Benchmark for Nd2Zr2O7 (Fd-3m)

Young's modulus: calculated: r2SCAN+rVV10 243 GPa; r²SCAN 240 GPa | expt.: 219 GPa (powder)
Formation energy: calculated: revPBE+D3 -3.4 eV/atom; vdW-DF-cx -3.579 eV/atom; B3LYP -3.792 eV/atom; GGA-PBE -3.423 eV/atom; rVV10 -3.669 eV/atom; HSE -3.599 eV/atom; r2SCAN+D4 -3.8 eV/atom; revPBE -3.265 eV/atom; r²SCAN -3.748 eV/atom; r2SCAN+rVV10 -3.803 eV/atom; optB88-vdW -3.745 eV/atom; rev-vdW-DF2 -3.635 eV/atom; DFT-LDA -3.778 eV/atom; LAK -3.779 eV/atom | expt.: -967.24 kcal/mol, or -3.8131 eV/atom (formation enthalpy, 298 K); -4122 kJ/mol, or -3.8835 eV/atom (formation enthalpy, 298 K)
Volume: calculated: PBE0 13.87 Å³/atom; r2SCAN+D4 13.88 Å³/atom; BEEF-vdW 14.3 Å³/atom; SCAN 13.88 Å³/atom; GGA-PBEsol 13.53 Å³/atom; rev-vdW-DF2 13.95 Å³/atom; r2SCAN+rVV10 13.85 Å³/atom; GGA-PBE 14.17 Å³/atom; optB86b-vdW 13.92 Å³/atom; DFT-LDA 13.38 Å³/atom; r²SCAN 13.96 Å³/atom; HSE 13.86 Å³/atom; PBE+D3 13.93 Å³/atom; rVV10 14.33 Å³/atom | expt.: 13.86 Å³/atom (diffraction)